Ga<sub>3</sub>Y<sub>2</sub>Ge [Pmm2] / r²SCAN+rVV10 / volume per atom: 20.3 Å³ per atom
NiSc<sub>3</sub>Ge<sub>3</sub> [C2/m] / DFT-r2SCAN / volume per atom: 17.6 Å³ per atom
Al<sub>2</sub>Re [Fddd] / DFT-r2SCAN / volume per atom: 14.3 Å³ per atom
Mn<sub>2</sub>UGe<sub>2</sub> [I4/mmm] / DFT-r2SCAN / volume per atom: 18.2 Å³ per atom [experimental value: volume 17.12 Å³/atom (diffraction)]
Sn<sub>8</sub>CuGe<sub>15</sub>O<sub>48</sub> [P1] / DFT-r2SCAN / volume per atom: 13.3 Å³ per atom
Au<sub>7</sub>Rh [Fm-3m] / r²SCAN+rVV10 / volume per atom: 16.7 Å³ per atom
CsPrZnTe3 [Cmcm] / DFT-r2SCAN / volume per atom: 39.0 Å³ per atom [experimental value: volume 37.15 Å³/atom (153 K, diffraction)]
Ba17Cr12RhS36 [P1] / DFT-HSE06 / volume per atom: 23.6 Å³ per atom